PBEsol run on Cu2InAlO4 (#12), (001)-plane biaxial strain: -1% finished: computed lowest direct band-gap energy E_dir = 1.217 eV
LDA run on ZrReSi (#189), under 3 GPa finished: D(E) averaged from about 0.2 eV below to about 0.2 eV above EF = 0.275 states/eV per atom
r²SCAN run on TiMoN2 (P-6m2), -1% biaxial strain in the (0001) plane finished: lattice constant a = 2.940 Å, lattice parameter c = 10.46 Å, D_calc = 7.291 g/cc, mean NN distance = 2.122 Å, shortest Mo nearest-neighbour distance = 2.165 Å, distance from molybdenum to the furthest atom in its first coordination sphere = 2.192 Å
LDA run on Ru3Si2 (P-6m2), on the lattice of Ru3Ge2 finished: D(E) averaged from about 0.2 eV below to about 0.2 eV above EF = 1.080 states/eV per atom
r2SCAN+SOC run on In2Ga3As5 (#5) finished: lowest optical-branch frequency at the BZ center (negative for an imaginary mode) = 73.31 cm⁻¹
PBEsol run on BiRuAl2O6 (#146) finished: D(E) averaged from about 0.2 eV below to about 0.2 eV above EF = 0.429 states/eV per atom, spin polarization near the Fermi level = -92.12 %, max. atomic spin moment ms = 0.736 μB
r²SCAN run on Mg4SnGeSi2N8 (#1), uniaxial strain ε = +2% along [001] finished: mh* (harmonic average over directions) = 1.731 m0
PBE run on CuYS2 (#122) finished: average electron effective mass = 0.88 m0
PBE run on CdPbSe2 (R-3m) finished: formation energy = -0.52 eV atom⁻¹
PBEsol run on NbTi3O8 (#12), (100)-plane biaxial strain: -2.4% finished: volume per atom = 10.5 A^3/atom
PBE+D3(BJ) run on WMoS4 (#6), (001)-plane biaxial strain: +1% (remark: doubtful) finished: average electron effective mass = 0.62 m0
PBE run on Al3GaN4 (#156) finished: volume per atom = 10.9 A^3/atom
r²SCAN run on MnCoNiGe (#216) finished: magnetization M = 1.45 μ_B/atom; vs experiment: MnCoNiGe (alloy, Fm-3m): saturation moment per atom 1.025 μB (5 K, magnetisation isotherm to 50 kOe)
r²SCAN run on LiCdH2 (#123), under 10 GPa finished: volumetric strain = -14.77 %
MACE-MPA-0 (machine-learned potential) run on BaPbSn2O6 (Pmm2) (remark: without LO-TO splitting) finished: top zone-centre optical mode = 622 cm⁻¹
SevenNet-l3i5 (machine-learned potential) run on Mn2FeNi (#123) (remark: doubtful: it relaxed to a cell whose proportions differ from the given one's by over 8%) finished: volume per atom = 11.5 A^3/atom
r²SCAN run on Ba2SrTi3O9 (#164) finished: volume per atom = 12.5 A^3/atom
PBE run on tetragonal zirconium oxysulfide (#129) (remark: doubtful) finished: low-frequency dielectric constant = 23.1
PET-OMAD-S (machine-learned potential) run on L12 TiZn3 finished: bulk elastic modulus = 92 GPa
PBE run on Lu2ErFe (#62) finished: lattice constant a = 6.968 Å, lattice constant b = 8.916 Å, lattice parameter c = 6.122 Å
r²SCAN run on Cs4CdPb3Br12 (#229), (001)-plane biaxial strain: +1.2% finished: computed bandgap energy = 2.01 eV
MACE-MPA-0 (machine-learned potential) run on Mg2HfZrO6 (#123) finished: volume per atom = 13.8 A^3/atom
PBEsol run on SnGeS2 (#123) finished: lowest optical-branch frequency at the BZ center (negative for an imaginary mode) = -154.5 cm⁻¹
rSCAN run on WMoN2 (P-3m1), -1% biaxial strain in the (0001) plane finished: computed bandgap energy = 0.00 eV
r²SCAN run on clinopyroxene CaCoSi2O6, nonmagnetic calculation (remark: doubtful) finished: energy difference ΔE relative to the calculation started from ferromagnetic (FM) order = 1305 meV per Co atom
LDA run on TiGa (#129) finished: volume per atom = 15.5 A^3/atom
PBE run on Mn2SeSO8 (#38) (remark: doubtful) finished: average electron effective mass = 1.35 m0
PBE+D3(BJ) run on Mg2ZnCl6 (#12), (100)-plane biaxial strain: +1% finished: volume per atom = 22.1 A^3/atom
r²SCAN run on Sb2S3 (antimony sulfide), isolated sheet, uniaxial strain of +2% in the sheet plane, transverse to the shortest primitive vector, no Poisson relaxation (remark: doubtful: the k-points may have missed a band edge, or a crossing of bands) finished: mh* (harmonic average over directions) = 1.492 m0
PBE run on GaAl5PAs5 (#156), -2.25% biaxial (0001) strain at constant perpendicular cell length finished: mean NN distance = 2.587 Å, shortest P nearest-neighbour distance = 2.539 Å, distance from phosphorus to the furthest atom in its first coordination sphere = 2.545 Å
PET-OMAD-S (machine-learned potential) run on beta-tin-type indium antimonide finished: volume per atom = 26.7 A^3/atom; vs experiment: InSb (F-43m): volume 33.98 Å³/atom (diffraction)
r²SCAN run on Pb2Si3C3Sn2 (#160), keeping the Ge2Si3C3Sn2 lattice finished: D(E) averaged from about 0.2 eV below to about 0.2 eV above EF = 0.295 states/eV per atom